Calculated properties

When Zn2Mo3O8 in P63mc is calculated with rVV10, the volume is 11 Å³/atom. Measurements on Zn2Mo3O8 (P63mc) find a volume of 11.00 Å³/atom (18 K, diffraction).
When CsMnBr3 in P63/mmc, hexagonal is calculated with PBEsol, the lattice constant a is 7.540 Å and the lattice constant c is 6.310 Å. When CsMnBr3 (P63/mmc) is measured, a = 7.618, c = 6.519 Å (powder X-ray diffraction).
When post-perovskite CaPtO3 is calculated with r2SCAN0, the isotropic shear modulus is 90.5 GPa, the isotropic Young's modulus is 234 GPa, the isotropic Poisson's ratio is 0.290, the elastic constant C11 is 421 GPa, the elastic constant C12 is 109 GPa and the elastic constant C13 is 73.2 GPa.
When weissbergite (TlSbS2) in P-1 (on the r2SCAN+rVV10 structure) is calculated with HLE17, the computed least direct gap is 1.84 eV. In experiments on TlSbS2 (P-1), the smallest direct gap is 1.69 eV (300 K, reflectivity).
When CaTi2O4-type MgCr2O4 is calculated with SCAN, the formation energy is -2.6 eV/atom. Experiment gives MgCr2O4 (Fd-3m) a formation enthalpy of -426.3 kcal/mol, or -2.641 eV/atom (298 K).
We ran r2SCAN0 on SiP2O7 in Pa-3, cubic and found that its lattice constant a is 7.625 Å. Experiment gives SiP2O7 (Pa-3) a = 7.475 Å (cubic).
When epsilon-TeI4 is calculated with revPBE (remark: it relaxed far from the starting structure), the volume is 84 Å³/atom.
We ran B3LYP on Tl2O3 in Ia-3, cubic and found that its volume is 15 Å³/atom. Experimentally, it has a volume of 14.62 Å³/atom (diffraction).
We ran r2SCAN+rVV10 on T′-Nd2CuO4 (remark: with HSE06's ε∞) and found that its highest phonon at Γ with LO-TO splitting is 630 cm⁻¹.
We ran RPA on Zr5Ge3 in P63/mcm, hexagonal (using the r²SCAN-relaxed structure) and found that its cohesive energy is 6.03 eV per atom.
When triclinic CuWO4 is calculated with PBEsol, at 300 K with vibrations, on the crystal relaxed again in that, the volume is 11 Å³/atom. When CuWO4 (P-1) is measured, the volume is 11.02 Å³/atom (diffraction).
We ran revTPSS on matlockite-type SrClF in P4/nmm, tetragonal and found that its isotropic shear modulus is 26.3 GPa, its isotropic Young's modulus is 67.3 GPa, its isotropic Poisson's ratio is 0.279, its elastic constant C11 is 89.0 GPa, its elastic constant C12 is 26.4 GPa and its elastic constant C13 is 38.5 GPa. In the lab, SrClF (P4/nmm) shows a C11 of 93.8 GPa (ultrasonic and Brillouin scattering) and a C12 of 29.6 GPa (ultrasonic and Brillouin scattering).
We ran RPBE on paratellurite (TeO2) and found that its electronic permittivity is 4.85. Measurements on TeO2 (P41212) find an electronic permittivity of 5.38 (alpha, tetragonal paratellurite, single crystal, along c, 300 K, FT-IR reflectance).
When RTP (RbTiO(PO4)) is calculated with rVV10, the isotropic shear modulus is 50.7 GPa, the isotropic Young's modulus is 127 GPa, the isotropic Poisson's ratio is 0.249, the elastic constant C11 is 155 GPa, the elastic constant C12 is 42.8 GPa and the elastic constant C13 is 46.8 GPa.
We ran r2SCAN on zinc blende ZnTe and found that its longitudinal speed of sound is 3.85 km/s, its transverse speed of sound is 2.12 km/s and its Debye temperature is 228 K. When it is measured, the longitudinal speed of sound is 3.8 km/s (298 K) and the Debye temperature is 220 K.
When rock salt SrSe in Fm-3m, cubic is calculated with r2SCAN0, the static dielectric constant is 10. In the lab, SrSe (Fm-3m) shows a static permittivity of 8.5.